[rigid-ion Morse (force field)] rhombohedral ZnNi3O4 (R-3m, no. 166): bulk modulus = 193 GPa
[HSE06] monoclinic Sr4ScNbSe8 (C2/m, no. 12): calculated smallest direct gap = 0.460 eV
[MS2] TaMoS2Se2, two-dimensional structure (remark: doubtful): work function = 5.73 eV
[HSE06@PBE] monoclinic GaAl2N3 (Cm, no. 8), Cm order with 50% unlike pairs: calculated band gap = 4.71 eV [measured: GaAl2N3 (alloy, P63mc): band gap = 4.87 eV (film, optical transmittance and reflectance)]
[PBE] monoclinic Mg4S3Te (Cm, no. 8), at 4 GPa: mean electron effective mass = 0.27 electron masses
[PBEsol] TiBr2, two-dimensional structure (remark: doubtful: the gap is so narrow that the bands may be inverted): mean electron effective mass = 0.89 electron masses
[PBEsol] hexagonal LuGaO3 (P63/mmc, no. 194), -3.6% uniaxial strain along [1-100], other dimensions held (remark: doubtful): calculated smallest direct gap = 3.158 eV
[PET-OMat-S (machine-learned potential)] rhombohedral YInAlGaO6 (R3, no. 146), +1% biaxial strain in the (0001) plane: volume = 11.2 Å³ per atom
[PBE] tetragonal PbCuS2 (P4/mmm, no. 123): formation energy = -0.07 eV per atom
[PBE] hexagonal CsLaTi2S6 (P-6m2, no. 187): density of states within about 0.2 eV of the Fermi level = 0.271 states/eV per atom
[PET-OMat-S (machine-learned potential)] trigonal AlVC2 (P3m1, no. 156), +2% biaxial strain in the (0001) plane: energy relative to the unstrained cell = 10.20 meV/atom, mean in-plane stress, positive in tension = 7.041 GPa
[PET-OMAD-S+D3(BJ) (machine-learned potential)] trigonal In3GaTe2Se2 (P3m1, no. 156): shear modulus (Hill average) = 16.20 GPa, Young's modulus (Hill average) = 41.89 GPa, elastic constant C11 = 63.81 GPa, elastic constant C12 = 26.21 GPa, elastic constant C13 = 19.13 GPa, elastic constant C33 = 50.44 GPa
[PBEsol] orthorhombic Fe2Ge3Si (Fmm2, no. 42), +3% shear strain between [001] and [010]: density of states within about 0.4 eV of the Fermi level = 0.462 states/eV per atom, largest spin moment on one atom = 1.186 μB, energy relative to the unstrained cell = 4.946 meV/atom, shear stress = 3.919 GPa
[HSE06@PBE] LuGaAl2O6 (R3), +2.4% biaxial strain in the (10-10) plane: calculated smallest direct gap = 5.223 eV
[vdW-DF-cx] monoclinic C2GeSi (C2/m, no. 12): density of states within about 0.2 eV of the Fermi level = 0.239 states/eV per atom
[PBEsol] 2H-SiGe, +3% biaxial strain in the (0001) plane: volume = 22.3 Å³ per atom